First-principles data

| crystal | symmetry | system | method | remark | result | expt. |
|---|---|---|---|---|---|---|
| Pt<sub>8</sub>NiAg | P2/m | - | DFT-LDA | - | density of states within about 0.4 eV of the Fermi level 1.427 states/eV per atom; spin polarisation near the Fermi level -7.73 %; largest spin moment on one atom 0.442 μB | - |
| BaIr | R-3m | at 4 GPa | r2SCAN meta-GGA | doubtful | magnetic moment 0.0 μB per atom | - |
| TiNbAl<sub>6</sub> | P4/mmm | - | WC | - | formation energy -0.4 eV per atom | - |
| FePtNi<sub>2</sub> | F222 | - | DFT (PBEsol) | - | volume 12 Å³ per atom | - |
| HfZrV<sub>2</sub>Si<sub>2</sub> | I4mm | - | HSE06 hybrid DFT | - | computed band gap 0.0 eV | - |
| In<sub>6</sub>AlP<sub>5</sub>As<sub>2</sub> | R3m | - | DFT (PBEsol) | - | transverse speed of sound in a polycrystal 2.595 km/s; elastic Debye temperature 293.2 K | - |
| hexagonal Ni<sub>3</sub>Sn | - | +0.8% equibiaxial strain in (0001) | HSE06 hybrid DFT | - | density of states within about 0.2 eV of the Fermi level 0.329 states/eV per atom; energy relative to the unstrained cell 1.725 meV/atom; mean in-plane stress, positive in tension 2.661 GPa | - |
| TcPd2PtO6 | Cmmm | - | DFT (PBEsol) | - | density of states within about 0.2 eV of the Fermi level 0.590 states/eV per atom; shear modulus (Hill average) 35.42 GPa; Young's modulus (Hill average) 100.6 GPa; Poisson's ratio (Hill average) 0.420; longitudinal speed of sound in a polycrystal 5.348 km/s; transverse speed of sound in a polycrystal 1.981 km/s | - |
| Na<sub>2</sub>NiZnO<sub>4</sub> | P2/m | - | DFT (PBEsol) | - | density of states within about 0.2 eV of the Fermi level 0.372 states/eV per atom; shear modulus (Hill average) 63.07 GPa; Young's modulus (Hill average) 161.1 GPa; Poisson's ratio (Hill average) 0.277; longitudinal speed of sound in a polycrystal 6.516 km/s; transverse speed of sound in a polycrystal 3.620 km/s | - |
| CsKRb<sub>2</sub>Li<sub>4</sub>Te<sub>4</sub> | I4mm | -0.75% equibiaxial strain in (001) | r2SCAN meta-GGA | - | computed smallest direct gap 2.902 eV | - |
| AlGa<sub>2</sub>As<sub>2</sub>Sb | P3m1 | - | PET-OMat-S (machine-learned potential) | - | shear modulus (Hill average) 32.53 GPa; Young's modulus (Hill average) 81.06 GPa; elastic constant C11 98.61 GPa; elastic constant C12 30.53 GPa; elastic constant C13 26.71 GPa; elastic constant C33 113.5 GPa | - |
| BaCu<sub>2</sub> | P6/mmm | - | r2SCAN meta-GGA | without LO-TO splitting | highest zone-center phonon 151 cm⁻¹ | - |
| MoWSe<sub>6</sub> | P4/n | - | DD-r2SCANH | - | computed smallest direct gap 1.346 eV | - |
| Cs<sub>3</sub>NbSeTe<sub>3</sub> | R3m | - | r2SCAN+D3(BJ) | - | mean electronic relative permittivity 4.147; long-wavelength refractive index (mean over directions) 2.037 | - |
| palmierite (K<sub>2</sub>PbS<sub>2</sub>O<sub>8</sub>) | - | - | RS-DDH | - | computed band gap 7.6 eV | - |
| Al<sub>3</sub>Y<sub>2</sub>GaN<sub>6</sub> | P-6m2 | - | GAM | - | mean electronic relative permittivity 6.149; long-wavelength refractive index (mean over directions) 2.480 | - |
| CuGaAl | F-43m | - | HSE06 hybrid DFT | - | formation energy -0.1 eV per atom | - |
| Tl<sub>2</sub>MgSiS<sub>4</sub> | I-42m | cell parameters taken from K<sub>2</sub>MgSiS<sub>4</sub> | DFT (PBEsol) | without LO-TO splitting | highest zone-center phonon 499 cm⁻¹ | - |
| SrS<sub>3</sub> | Aea2 | - | SOGGA | without LO-TO splitting | highest zone-center phonon 476 cm⁻¹ | - |
| Zr<sub>2</sub>AuZn | P4/mmm | - | SevenNet-0 (machine-learned potential) | - | volume 19 Å³ per atom | - |
| Hf<sub>5</sub>Cr | P4/mmm | - | AM05 | - | density of states within about 0.2 eV of the Fermi level 1.386 states/eV per atom; spin polarisation near the Fermi level -24.98 %; largest spin moment on one atom 1.967 μB | - |
| BaIr<sub>2</sub>Ni | R3m | - | HSE06 hybrid DFT | - | computed band gap 0.0 eV | - |
| Co2FeCu7 | Pm | - | r2SCAN meta-GGA | - | density of states within about 0.4 eV of the Fermi level 0.477 states/eV per atom; spin polarisation near the Fermi level -43.52 %; highest zone-centre vibration of the computed cell 289.6 cm⁻¹; largest spin moment on one atom 2.985 μB | - |
| 1T-HfS<sub>2</sub> | - | +1% equibiaxial strain in (0001) | HSE06+D3(BJ) | - | volume 21 Å³ per atom | - |
| BeCd<sub>2</sub>ZnTe<sub>4</sub> | R3m | - | HSE06 hybrid DFT | - | computed band gap 1.9 eV | - |
| CaMoO<sub>4</sub> | P2<sub>1</sub>/c | - | PET-OMat-S (machine-learned potential) | without LO-TO splitting | highest zone-center phonon 899 cm⁻¹ | CaMoO4 (I41/a): highest zone-centre phonon 877 cm⁻¹ (Raman spectroscopy) |
| CuHg<sub>2</sub>InTe<sub>4</sub> | Cm | - | DFT (PBEsol) | - | formation energy -0.2 eV per atom | - |
| Hf<sub>2</sub>N<sub>2</sub>Se | Immm | - | DFT (PBEsol) | doubtful: two programs disagree under PBEsol | hole mass (harmonic mean over directions) 0.279 m_e | - |
| Tl<sub>6</sub>Si<sub>5</sub> | R-3c | - | PET-MAD-S 1.6 (machine-learned potential) | - | lowest optical phonon at the zone centre (negative if imaginary) 22.33 cm⁻¹ | - |
| AlGaCO | Pmm2 | - | AFQMC | - | cohesive energy 5.311 eV/atom | - |
| Rb<sub>4</sub>Au<sub>4</sub>Se<sub>2</sub>TeS | Imm2 | - | DFT (PBEsol) | - | volume 33 Å³ per atom | - |
| SrPtGe<sub>3</sub> | I4mm | - | r2SCAN meta-GGA | - | lowest optical phonon at the zone centre (negative if imaginary) 93.04 cm⁻¹ | - |